compound, space group, system, theory, result, observed
cubic LiMgSn, F-43m, -, r2SCAN+rVV10, total magnetic moment per atom 0.0 Bohr magnetons per atom, -
orthorhombic Zn2VN3, Cmc21, -, DFT-HSE06, calculated minimum direct band gap 2.53 eV, "Zn2VN3 (alloy, P63mc): band gap 2.15 eV (film, optical transmittance edge)"
tetragonal ZnGeN2, I-42d, "temperature: 300, carriers: electrons, doping: 19", DFT-r2SCAN, "electron mobility μ_e at 300 K along the second-highest-mobility axis (AMSET) 1183 cm²/Vs; relative contribution of polar optical phonons to electron scattering in the pure crystal at 300 K 87 %; polar optical phonon scattering rate of electrons in the pure crystal at 300 K 6.3 per ps; AMSET carrier mobility at an n-type doping level of 10¹⁹ cm⁻³ and T = 300 K 323 cm²/Vs; electron conductivity σ_n at 300 K (10¹⁹ electrons/cm³, AMSET) 517 S/cm; n-type PF_max at 300 K (AMSET, best axis) 5.9 μW/(cm K²)", -
WN2H2, P-3m1, -, DFT-r2SCAN, 633 nm reflectivity contrast between light polarizations 61 points, -